DFT results

* InGaScAsS3 (Cm, #8): DFT-LDA cell volume per atom 24.7 Å³/atom
* Sr2Sb2O7 (Imma, #74), -2.4% isotropic strain within the (001) plane: GGA-PBEsol cell volume per atom 13.2 Å³/atom
* CaSnS2 (P4/mmm, #123): GGA-PBEsol cell volume per atom 23.1 Å³/atom
* CsNa2Au3Bi2 (R-3m): r2SCAN+SOC cell volume per atom 30.7 Å³/atom
* antiperovskite Mn4N, uniaxially strained by +0.5% along [001]: r²SCAN cell volume per atom 12.7 Å³/atom; vs experimental value: unstrained Mn4N (Pm-3m): volume 11.57 Å³/atom (diffraction)
* Sc2GaN3 (I4/mmm), at 3 GPa: HSE cell volume per atom 10.7 Å³/atom
* ordered Sn0.25Ge0.75 (Cm, #8): vdW-DF3-opt2 cell volume per atom 25.8 Å³/atom
* Cd6Se2Te3S (C2, #5): r²SCAN cell volume per atom 25.5 Å³/atom
* Nb4CN3 (P2/m, #10): GGA-PBEsol cell volume per atom 10.5 Å³/atom
* YV2Ga2 (I4/mmm, #139): GGA-PBEsol cell volume per atom 17.0 Å³/atom
* CdO (I4/m, #87), uniaxially strained by +1.2% along [100]: PET-OMAD-S (machine-learned potential) cell volume per atom 19.2 Å³/atom; vs experimental value: unstrained CdO (Fm-3m): volume 12.95 Å³/atom (diffraction)
* Y3PBi2 (P-3m1, #164): MS-PBEl cell volume per atom 28.3 Å³/atom
* Zr2AgAl (P4/mmm): r2SCAN+rVV10 cell volume per atom 19.2 Å³/atom
* Al5N2PAs2 (R3m, #160), at 4 gigapascals: PET-OMAD-S+D3(BJ) (machine-learned potential) cell volume per atom 15.8 Å³/atom
* α-Hf: HSE cell volume per atom 22.8 Å³/atom; vs experimental value: volume 22.38 Å³/atom (diffraction)
* Be2Zn3S4Se (I-4m2): GGA-PBEsol cell volume per atom 17.7 Å³/atom